| formula | space group | system | theory | remark | V/N [Å³ per atom] | experiment |
|---|---|---|---|---|---|---|
| Co4Pd4Ni | I4/mmm | - | MACE-MPA-0 (machine-learned potential) | - | 13.2 | - |
| RaCrS₂ | P4/nmm | FM ordering | PBEsol | - | 24.0 | - |
| La₅Y₃Sb₈ | R3̄m | ε_biax = +1.5% in the (0001) plane | PBEsol | - | 32.1 | - |
| TaNbCo | P4/nbm | - | MACE-MPA-0 (machine-learned potential) | - | 15.7 | - |
| Ce2YMn4Sn4 | Immm | - | PBEsol | - | 20.9 | - |
| Sn₄Si₃ | R3m | ε_biax = +2% in the (0001) plane | PET-OMat-S (machine-learned potential) | - | 30.0 | - |
| Ta₆HfRu | Cmmm | - | r2SCAN | - | 17.8 | - |
| WCu | Pmma | - | BLYP | - | 14.7 | - |
| VCrP | P3̄1m | - | r2SCAN | - | 14.2 | - |
| SrYMg₄Ir₂ | Amm2 | - | r2SCAN | - | 22.5 | - |
| MnCo2Ge | Fm-3m | +1% biaxial strain in the (111) plane | r2SCAN | - | 11.7 | - |
| MnFe₃ | Fm3̄m | - | MEAM (force field) | - | 11.8 | - |
| 6H-SiC | - | - | r2SCAN | - | 10.3 | volume = 10.36 Å³/atom (6-layer polytype, diffraction) |
| TlCuSe | P6₃/mmc | - | r²SCANh | - | 23.8 | - |
| Er₂Zr₂O₇ | C2/m | - | SevenNet-0+D3(BJ) (machine-learned potential) | - | 16.1 | - |
| YAu₂Zn₅ | Immm | ε_biax = -0.75% in the (001) plane | PET-OMAD-S (machine-learned potential) | - | 17.1 | - |
| Ni | I4/mmm | - | EAM (force field) | - | 11.2 | Ni (Fm-3m): volume = 10.94 Å³/atom (diffraction) |
| Ru₂NiSn₃ | Cmmm | - | PBEsol | - | 18.4 | - |
| HgZn₂Te₃ | Cc | - | Stillinger-Weber (force field) | - | 30.0 | - |
| CrF₃ | Pm3̄m | - | r²SCAN-L | - | 8.8 | - |
| Cs3TaO4 | I-42m | - | LDA | - | 25.3 | - |
| VMnCoPt | Pmmm | - | r2SCAN | doubtful | 13.4 | - |
| C₅Cl₃BrOS | P2₁/c | - | SevenNet-l3i5+D3(BJ) (machine-learned potential) | - | 20.2 | - |
| In₆N₄PAs | P3m1 | - | r2SCAN | - | 18.9 | - |
| ordered Cd₀.₁₂₅Hg₀.₃₇₅Mg₀.₅S₀.₂₅Se₀.₇₅ | Cm | ε_[010] = -2%, uniaxial | HSE06 | - | 26.8 | - |
| ScFeO3 | R-3c | - | PET-OMat-S (machine-learned potential) | - | 11.0 | - |
| IrSeBr | Pmmn | external pressure of 2 GPa | MACE-MPA-0+D3(BJ) (machine-learned potential) | - | 22.0 | - |
| Nb₄FeIr₃ | I4/mmm | - | PBEsol | - | 15.2 | - |
| YCr2Ge2 | I4/mmm | - | PET-OMat-S (machine-learned potential) | - | 16.8 | - |
| IrIn₂BiO₈ | Cmmm | - | r2SCAN | - | 12.8 | - |
| α-WCl₆ | - | - | HSE06+D3 | - | 28.3 | volume = 25.50 Å³/atom (diffraction) |
| Hf₃Mo₂C₂N₃ | R3m | external pressure of 5 GPa | PBEsol | - | 10.9 | - |